Simulation summary

AuPdSn2(11-20) slab [No. 164], thickness t = 6.3 Å; PBE; mean density of states in a window of roughly ±0.2 eV centred on EF 0.458 states/eV per atom
4H-Ag(0001) slab, thickness t = 7.0 Å; PW91 (remark: doubtful); mean density of states in a window of roughly ±0.2 eV centred on EF 0.301 states/eV per atom
FeNiSi4(11-20) slab [No. 166], thickness t = 5.7 Å; PBE (remark: doubtful); mean density of states in a window of roughly ±0.2 eV centred on EF 0.520 states/eV per atom
V3B2(100) slab [No. 127], thickness t = 5.7 Å; r2SCAN; mean density of states in a window of roughly ±0.2 eV centred on EF 0.822 states/eV per atom
marcasite FeTe2(010) slab [No. 58], thickness t = 9.2 Å; PW91 (remark: doubtful); mean density of states in a window of roughly ±0.2 eV centred on EF 0.801 states/eV per atom
Hf3ZrN4(100) slab [No. 44], thickness t = 4.7 Å; LDA; mean density of states in a window of roughly ±0.2 eV centred on EF 0.623 states/eV per atom
Co [Fm-3m]; PBEsol; mean density of states in a window of roughly ±0.2 eV centred on EF 1.140 states/eV per atom; ⟨vF⟩ 3.760 10⁵ m/s; spin polarization near the Fermi level -73.15 %; max. atomic spin moment ms 1.668 Bohr magnetons; vs measured: Co (cubic close-packed (fcc), nanocrystalline, Fm-3m): ordered moment = 1.8 μB (film, 21.6 nm, for Co, 300 K, SQUID magnetometry)
MnCu(10-10) slab [No. 166], thickness t = 4.2 Å; rev-vdW-DF2 (remark: doubtful); mean density of states in a window of roughly ±0.2 eV centred on EF 1.333 states/eV per atom
NbVC [P3m1], (11-20) surface, 7.6 Å film; PBE; mean density of states in a window of roughly ±0.2 eV centred on EF 0.794 states/eV per atom
BaPtSi [P213], (001) surface, 6.6 Å film; PBE; mean density of states in a window of roughly ±0.2 eV centred on EF 0.419 states/eV per atom
rutile VO2 [P42/mnm]; RPBE; mean density of states in a window of roughly ±0.2 eV centred on EF 0.466 states/eV per atom; spin polarization near the Fermi level 98.51 %; max. atomic spin moment ms 1.042 Bohr magnetons
Ca2P [No. 166]; r2SCAN; mean density of states in a window of roughly ±0.2 eV centred on EF 0.501 states/eV per atom; ⟨vF⟩ 3.581 10⁵ m/s